* La2MgTiO6 in P21/c: HSE06 calculated band gap 4.94 eV
* HfZr$_{2}$C$_{3}$ in P$\bar{3}$m1: r2SCAN calculated band gap 0.00 eV
* Sr$_{3}$Ni$_{4}$Zn$_{4}$ in I$\bar{4}$3m: r2SCAN calculated band gap 0.00 eV
* MnPt$_{2}$Al$_{4}$ in R$\bar{3}$m: r2SCAN calculated band gap 0.00 eV
* β-zinc oxalate: HSE06 calculated band gap 5.14 eV
* realgar (As4S4) in P21/c: G0W0 with spin-orbit coupling calculated band gap 2.95 eV [measured: band gap = 2.5 eV (realgar)]
* Sm3CoGa2 in Pnma: r2SCAN (remark: 4f levels left out) calculated band gap 0.00 eV
* CdGe2O5 in P-1: HSE06 calculated band gap 3.69 eV
* AgAsSe in Pbcn: HSE06 calculated band gap 0.65 eV
* Al2CS in P-4m2: r2SCAN calculated band gap 0.80 eV
* rubidium hexafluoroiridate(V) in R$\bar{3}$m: HSE06 calculated band gap 2.02 eV
* antiperovskite Sc$_{3}$AlC in Pm$\bar{3}$m: r2SCAN calculated band gap 0.00 eV
* ZnCr2O4 in Fd-3m: HSE06 calculated band gap 4.60 eV
* half-Heusler YPdSb: HSE06 calculated band gap 0.44 eV
* Cs$_{3}$SiF$_{7}$ in P4/mbm: HSE06 calculated band gap 7.89 eV
* Mn$_{4}$N$_{3}$ in I4/mmm: r2SCAN calculated band gap 0.00 eV
* KY$_{5}$S$_{8}$ in C2/m: HSE06 calculated band gap 3.09 eV
* AgIn$_{3}$As$_{2}$Se$_{2}$ in P$\bar{4}$m2: HSE06 calculated band gap 0.49 eV
* BeGeN$_{2}$ in Pna2$_{1}$: r2SCAN calculated band gap 4.14 eV [measured: BeGeN2 (Pmc21): band gap = 4.9 eV (powder, diffuse reflectance)]
* Bi$_{2}$GeTe$_{4}$ in R$\bar{3}$m: HSE06 (remark: without spin-orbit coupling) calculated band gap 1.00 eV [measured: band gap = 0.18 eV]
* potassium dititanate in C2/m: HSE06 calculated band gap 5.05 eV
* SnSe3 in C2/m: HSE06 calculated band gap 0.00 eV
* AgCd$_{2}$AlSe$_{4}$ in I$\bar{4}$2m: HSE06 calculated band gap 1.82 eV
* Ba$_{2}$Pb$_{2}$CuFeO$_{6}$ in Pnc2: r²SCAN+U calculated band gap 1.89 eV